Computed values

- HfZrMoRh [P4mm]: vdW-DF3-opt1 formation energy -0.51 eV per atom
- Ba2Bi [I4/mmm]: PBEsol formation energy -0.83 eV per atom
- Sr2Se3S3 [P1]: r²SCAN volume 26.9 Å³ per atom
- LaScSb [I4/mmm]: r²SCAN calculated band gap 0.00 eV
- Ta4W2Ru3 [P-3m1]: PET-MAD-S 1.6 (machine-learned potential) volume 16.0 Å³ per atom
- GaAl3N4 [C2/m], -3% biaxial strain in the (001) plane, other dimensions held: PBEsol calculated band gap 3.35 eV [experiment: Al0.75Ga0.25N (alloy, wurtzite, P63mc): band gap 5.25 eV (film, 300 K, deep-UV photoluminescence)]
- SrO [F-43m], on the lattice of BaO: r²SCAN mean electronic relative permittivity 3.087, long-wavelength refractive index (mean over directions) 1.757, birefringence (extraordinary less ordinary index) 0.000 [experiment: unstrained SrO (NaCl type, Fm-3m): electronic permittivity 3.31; unstrained SrO (rock-salt, Fm-3m): refractive index 1.856 (at 656 nm)]
- CaBiN [Pmmn]: rev-vdW-DF2 bulk modulus 50 GPa